r2SCAN+rVV10 predicts that Sr₅Se₁₄ (P-4) has an E_form of -1.19 eV per atom. r2SCAN+rVV10 predicts that LuSc₅Au₆Sb₈ (I-4) (temperature: 300) has a phonon thermal conductivity κph in the direction where it is highest, from the Boltzmann equation with r2SCAN at 300 K of 1.09 W m⁻¹ K⁻¹, an isotope-pure κph at T = 300 K, averaged over directions (BTE, r2SCAN) of 1.09 W m⁻¹ K⁻¹, a four-phonon (4ph) share of scattering among the phonons responsible for heat transport at 300 K from the Peierls–Boltzmann equation in r2SCAN of 9.0 %, a κ-weighted median phonon MFP (r2SCAN, BTE, 300 K) of 40.1 nm, a phononic thermal conductivity κph parallel to the crystallographic a axis at 300 K from the BTE at the r2SCAN level of 1.09 W m⁻¹ K⁻¹ and a component of the lattice thermal conductivity tensor along b at 300 K (DFT-r2SCAN, BTE) of 1.09 W m⁻¹ K⁻¹. DFT (r2SCAN) predicts that Os₂IrAl₄ (I4/mmm) has a V/N of 13.6 A^3/atom. r2SCAN+rVV10 gives nitrosonium tetrafluoroborate (102) (P2₁2₁2₁) a surface energy γ of 0.26 J/m2. DFT (r2SCAN) gives ruthenium ditelluride (Pa-3) a V/N of 22.3 A^3/atom. Experiment gives it a volume of 21.75 Å³/atom (diffraction). DFT (r2SCAN) predicts that FeNiPt (P3₁12) has an E_form of -0.22 eV per atom. DFT (r2SCAN) gives the (001) surface of Hf2Ni (I4/mcm) (no spin) a surface energy γ of 2.18 J/m2. DFT (r2SCAN) gives gadolinium tungstate (P2₁3) a compression modulus of 31 GPa.